Simulation summary

CoRuGeSi [Pmn21, #31], same cell size and shape as CoNiGeSi | PBE | density of states within about 0.2 eV of the Fermi level: 0.832 states/eV per atom
CsPbI3 [Pm-3m, #221] | PBEsol | hole mass (harmonic mean over directions): 0.114 m_e
FeO [P42/mmc, #131] | PBE+U (remark: not the ground state; doubtful) | volume: 12.6 Å³/atom [measured: FeO (R-3m): volume 10.07 Å³/atom (8 K, diffraction)]
NiAgIn [P3m1], +1% uniaxial strain along [1-100] | PBEsol | volume: 15.7 Å³/atom
LiICl2 [R-3m, #166] | HSEsol | computed band gap: 2.61 eV
K2PdCl4 [P4/mmm, #123] | r²SCAN | lattice constant a: 7.062 Å | lattice constant c: 4.080 Å | density: 2.664 g/cm³ | mean distance to the nearest neighbour: 2.578 Å | shortest distance from Pd to its first shell of neighbours: 2.317 Å | longest distance from Pd to its first shell of neighbours: 2.317 Å [measured: a = 7.05, c = 4.11 Å (H1_5 type), density 2.67 g/cm³ (flotation)]
In2BSb3 [P-3m1, #164], (11-20) in-plane biaxial strain of +2% | r²SCAN | volume: 24.9 Å³/atom
Y2Sc2InN5 [I4/mmm, #139], (001) in-plane biaxial strain of -1.6% | PBEsol | lattice constant a: 3.272 Å | lattice constant c: 23.43 Å | density: 5.994 g/cm³ | mean distance to the nearest neighbour: 2.285 Å | shortest distance from Y to its first shell of neighbours: 2.314 Å | longest distance from Y to its first shell of neighbours: 2.539 Å
SrCaFe2O6 [P4/mmm, #123], (100) in-plane biaxial strain of -3% | PBE | magnetic moment: 0.65 μB/atom
rhombohedral Al4C3, (11-20) in-plane biaxial strain of +2.4% | PBE | lattice constant c: 25.72 Å | density: 2.827 g/cm³ | mean distance to the nearest neighbour: 1.997 Å | shortest distance from Al to its first shell of neighbours: 1.963 Å | longest distance from Al to its first shell of neighbours: 2.244 Å | strain normal to the (11-20) plane: -1.125 % [measured: unstrained Al4C3 (D7_1, R-3m): a = 3.32, c = 24.95 Å; unstrained Al4C3 (hexagonal, R-3m): density 2.99 g/cm³]
RbLaSn2S6 [P4/mmm, #123] | PBEsol | computed band gap: 0.00 eV
Cs2LuAgI6 [Fm-3m, #225] | PBEsol | lattice constant a: 11.80 Å | density: 5.293 g/cm³ | mean distance to the nearest neighbour: 3.189 Å | shortest distance from Lu to its first shell of neighbours: 2.940 Å | longest distance from Lu to its first shell of neighbours: 2.940 Å
ZrGeSiO6 [P2, #3] | PBE | computed smallest direct gap: 4.529 eV
Zr3Si3N8 [C2], at 4 GPa | r²SCAN | longest distance from N to its first shell of neighbours: 1.839 Å | change in volume: -2.146 %
WMoO6 [P4/nmm, #129], 5 GPa | r²SCAN | volume: 13.6 Å³/atom
HfZr2TiO8 [Cmmm, #65], (001)-plane biaxial strain: -3%, cell clamped out of plane | PBE (remark: without LO-TO splitting) | highest zone-center phonon: 840 cm-1